{"formula": "KLiTe", "sg": "P4/nmm, no. 129", "case": "neutral missing tellurium atom (v(Te)), (001) biaxial strain ε = -1%, 24-atom cell, relative to the pure elements", "xc": "LAK", "remark": "doubtful: it includes the strain energy of another functional's geometry", "E_form [eV]": 4.28}
{"formula": "CoCu", "sg": "P-3m1, no. 164", "case": "(10-10) face, thickness t = 6.5 Å", "xc": "RPBE", "calculated bandgap [eV]": 0.00}
{"formula": "ordered Ge₀.₅Si₀.₅O₂", "sg": "Pmn2₁, no. 31", "case": "(010) face, thickness t = 8.7 Å", "xc": "DFT (PBEsol)", "electron affinity (EA) [eV]": 5.20}
{"formula": "CdZnS2", "sg": "P3m1", "case": "(11-20) surface, 3.9 Å film", "xc": "DFT (PBEsol)", "E_vac − E_VBM [eV]": 6.26}
{"formula": "Hf₂ZrNb₂S₁₀", "sg": "Cm, no. 8", "case": "two-dimensional structure, 2 ML", "xc": "r2SCAN+D3(BJ)", "cleaving energy [J/m²]": 0.41}
{"formula": "SO₆I₂", "sg": "C2/c, no. 15", "xc": "PBE+D3(BJ)", "average interlayer distance d [angstrom]": 4.120}
{"formula": "ZrPt₂Se₂S₄", "case": "two-dimensional structure", "xc": "r2SCAN meta-GGA", "hole conductivity effective mass (directional harmonic mean) [mₑ]": 2.243, "alloy formation energy referenced to the corresponding Zr₃Se₂S₄ and Pt₃Se₂S₄ sheets [meV atom⁻¹]": 71.97}
{"formula": "ZrSnSSe3", "sg": "Cm", "case": "Ta substituting for Zr (site 2 of 2), 1 in 6", "xc": "PBE+D3(BJ)", "a [angstrom]": 13.73, "lattice parameter b [angstrom]": 3.731, "lattice parameter c [angstrom]": 13.08, "average bond length at the dopant site (6 nearest neighbors) [angstrom]": 2.560, "relative variation of the volume per atom [%]": -1.184}
{"formula": "VGe₃", "sg": "Pm-3n, no. 223", "case": "silicon-for-germanium substitution (Si(Ge)), 8.33% Si substitution", "xc": "DFT (PBEsol)", "a [angstrom]": 4.995, "average bond length at the dopant site (14 nearest neighbors) [angstrom]": 2.880, "relative variation of the volume per atom [%]": -1.444}
{"formula": "In₂AlAsSb₂", "sg": "P3m1, no. 156", "xc": "rSCAN", "calculated electronic gap between occupied and empty levels [eV]": 0.000}
{"formula": "HfSnS₄", "sg": "P2/m, no. 10", "case": "two-dimensional structure, thickness 1 layer", "xc": "DFT-LDA", "electron affinity (EA) [eV]": 6.51}
{"formula": "C₅Si₇", "sg": "P3m1, no. 156", "xc": "MS2", "average DOS within approximately ±0.4 eV of the Fermi level [states/eV per atom]": 0.164}
{"formula": "CrPb2O5", "sg": "C2/m", "case": "neutral O vacancy (site 3 of 4), 32-atom cell", "xc": "r2SCAN+rVV10", "M_tot per cell [μ_B]": 2, "highest spin magnetic moment among all atomic sites [μ_B]": 0.766}
{"formula": "gold dioxide", "case": "(001)-cut slab, about 7 Å thick, with copper in place of the outermost gold", "xc": "PBE+D3(BJ)", "workfunction [eV]": 6.76}
{"formula": "tantalum phosphide", "sg": "P-6m2, no. 187", "xc": "PET-OMAD-S (machine-learned potential)", "E_f [eV/atom]": -1.02}
{"formula": "MgZn2O3", "sg": "Cm", "case": "Al substituting for Zn (site 2 of 4), 1 in 12", "xc": "PBE+D3(BJ)", "remark": "doubtful: it includes the strain energy of another functional's geometry", "ΔE_sub [eV]": -2.83}
{"formula": "Rh₃Te₄", "sg": "C2/m, no. 12", "xc": "DFT-LDA", "average DOS within approximately ±0.4 eV of the Fermi level [states/eV per atom]": 0.577}
{"formula": "alpha-stannous oxide", "sg": "P4/nmm, no. 129", "xc": "DFT-LDA", "E_f [eV/atom]": -1.54, "expt.": "formation enthalpy = -286.2 kJ/mol (298 K)"}
{"formula": "Ti₂CO₂", "sg": "I-4m2, no. 119", "xc": "DFT (PBE)", "calculated bandgap [eV]": 0.91}
{"formula": "ordered Sn₀.₂₅Si₀.₇₅C", "sg": "R3m, no. 160", "case": "(11-20) face, thickness t = 8.1 Å", "xc": "HSEsol", "remark": "doubtful: the step to a band edge, which was taken from another method's bands, may not hold here", "electron affinity (EA) [eV]": 4.74}
{"formula": "NaAgClBr", "sg": "R3m, no. 160", "case": "(11-20) face, thickness t = 6.1 Å", "xc": "HSE06@PBE", "E_vac − E_VBM [eV]": 6.34}
{"formula": "VMoN₂", "sg": "P6₃/mmc, no. 194", "case": "(10-10) face, thickness t = 4.8 Å", "xc": "DFT-LDA", "calculated bandgap [eV]": 0.00}
{"formula": "ordered YCI₀.₅Br₀.₅", "case": "two-dimensional structure", "xc": "DFT (PBE)", "remark": "doubtful", "average DOS within approximately ±0.4 eV of the Fermi level [states/eV per atom]": 0.240}
{"formula": "cuprite (copper(I) oxide)", "case": "(111) face, thickness t = 5.0 Å", "xc": "DFT (PBE)", "E_vac − E_VBM [eV]": 5.23, "expt.": "ionisation energy = 5.54 eV (cuprite, simple cubic, (111) face, 300 K, photoemission with 6 eV laser light)"}